Compound  Symmetry  Case  observed  Theory  Remark  Result
GeSi2N4  P21/m  +2.4% uniaxial strain along [001]  -  GFN1-xTB (tight binding)  -  cell volume per atom 11.9 A^3/atom
Ge3Si3N8  C2  +1% axial strain in the [100] direction  -  GLLB-SC  -  theoretical Eg 4.37 eV
MgZnSSe  P3m1  +0.8% axial strain in the [0001] direction  -  PBEsol0  -  theoretical Eg 3.62 eV
Sb2S3  -  sheet, -1% biaxial strain in its plane  -  r²SCAN+D4  -  theoretical Eg 1.64 eV
Cd2SnZnO4  Amm2  8 GPa  -  GGA-PBEsol  -  theoretical Eg 0.00 eV
HfTiV4H8  I-4  -  -  r²SCAN  -  mean density of states in a window of roughly ±0.4 eV centred on EF 0.464 states/eV per atom
Th2BiN2  I4/mmm  -  -  PET-OMat-S (machine-learned potential)  -  formation energy -1.54 eV per atom
TiS  P63/mmc  -  -  GGA-PBEsol  -  mean density of states in a window of roughly ±0.2 eV centred on EF 0.608 states/eV per atom; mean Fermi speed 2.705 10⁵ m/s
Pb4SeSTe2  P4/mmm  -  -  HSE  -  theoretical Eg 0.45 eV
TiGeC2  P63mc  ε_biax = +1.6% in the (0001) plane, all other strains zero  -  GGA-PBEsol  -  strain energy 8.249 meV atom⁻¹; mean in-plane normal stress in the tension-positive convention 6.266 GPa
Zn6B2C3O3  Pmm2  9 GPa  -  DFT-LDA  -  mean density of states in a window of roughly ±0.4 eV centred on EF 0.196 states/eV per atom
Cd3SeTe2  I-4m2  -  -  MACE-MPA-0 (machine-learned potential)  -  Hill shear modulus 12.15 GPa; Young's modulus (Voigt–Reuss–Hill average) 32.65 GPa; C11 55.28 GPa; C12 18.49 GPa; C13 30.13 GPa; C33 45.07 GPa
Co2NiRuSi8  Pmm2  -  -  AM05  doubtful: it includes the strain energy of another functional's geometry  formation energy -0.52 eV per atom
ZrTiO4 (zirconium titanate)  P2/c  biaxially strained by -1.2% in the (001) plane  unstrained ZrTiO4 (orthorhombic, Pbcn): density = 5.15 g/cm³ (theoretical density from unit cell)  GGA-PBEsol  -  cell parameter a 5.411 Å; lattice parameter b 5.428 Å; lattice constant c 5.830 Å; mass per unit volume 4.426 g/cm^3; avg. NN distance rNN 1.932 Å; minimum distance from Zr to its nearest neighbors 2.035 Å
CdMnO2  R-3m  +2.25% biaxial strain in the (0001) plane  -  revPBE  not the ground state  largest atomic spin magnetic moment 4.388 μB
LiPbTiH6  P4/nmm  -  -  AM05  doubtful: it includes the strain energy of another functional's geometry  energy relative to the ordered F-43m structure 31.79 meV atom⁻¹
Sb2SeTe2  -  sheet, -0.75% uniaxial strain along a shortest lattice vector  -  GGA-PBEsol  -  average electron effective mass 0.10 m_e
LiV2O4 spinel  -  initial structure: Fd-3m  a = 8.243 Å (normal cubic spinel, single crystal, 293 K, single-crystal X-ray diffraction)  GGA-PBE  -  mass per unit volume 4.062 g/cm^3; avg. NN distance rNN 1.951 Å; cell parameter a 8.268 Å; minimum pair distance r_min around V sites 1.986 Å
Cd3ZnCrO6  Cc  -  -  r²SCAN  -  largest atomic spin magnetic moment 2.110 μB
NaCl-type scandium phosphide  -  -  volume = 18.74 Å³/atom (diffraction)  PET-OMat-S (machine-learned potential)  -  cell volume per atom 18.8 A^3/atom
CuAu-type GaInAs2  -  -  -  PET-OMat-S (machine-learned potential)  without LO-TO splitting  ω_max(Γ) 229 cm^-1
SnZnO2  P4mm  1 GPa  -  r²SCAN+D3(BJ)  -  dilatation ΔV/V -3.228 %
WMoS3Se  P3m1  +1.2% biaxial strain in the (0001) plane  -  GFN1-xTB (tight binding)  doubtful: it relaxed to a cell whose proportions differ from the given one's by over 8%  average electron effective mass 0.93 m_e
WTiAl10  P312  -3% axial strain in the [0001] direction  -  WC  doubtful  mean density of states in a window of roughly ±0.4 eV centred on EF 0.468 states/eV per atom
Hf3ZrO8  Pmm2  ε_biax = +2.4% in the (100) plane, all other strains zero  -  GGA-PBE  -  avg. NN distance rNN 2.066 Å; minimum distance from Zr to its nearest neighbors 2.067 Å; maximum first-shell bond length around zirconium 2.094 Å
w-aluminum nitride  -  -  AlN (F-43m): highest zone-centre phonon = 646 cm⁻¹ (film, infrared spectroscopic ellipsometry)  GGA-PBE  without LO-TO splitting  ω_max(Γ) 705 cm^-1
MgZn3O4  P-43m  -  -  rigid-ion Morse (force field)  -  cell volume per atom 11.8 A^3/atom
HfTiO4 (hafnium titanate)  Pmmn  15 GPa  -  PET-MAD-S 1.6 (machine-learned potential)  -  cell volume per atom 9.8 A^3/atom
wurtzite BAs  P63mc  +2.4% biaxial strain in the (0001) plane  -  GGA-PBEsol  -  strain energy 17.73 meV atom⁻¹; mean in-plane normal stress in the tension-positive convention 8.327 GPa
LaIr2Si2  P4/nmm  -1% uniaxial strain along [001]  -  GGA-PBE  -  strain energy 1.066 meV atom⁻¹; σ_uniaxial (tensile > 0) -1.774 GPa
HfGeO4  P-4m2  at 5 GPa  HfGeO4 (I41/a) at ambient pressure: volume = 10.34 Å³/atom (diffraction)  GGA-PBE  -  cell volume per atom 10.5 A^3/atom
fcc indium  -  -  -  TPSS  -  mean density of states in a window of roughly ±0.2 eV centred on EF 0.462 states/eV per atom; mean Fermi speed 14.50 10⁵ m/s; C11 43.26 GPa; C12 43.18 GPa; C44 13.43 GPa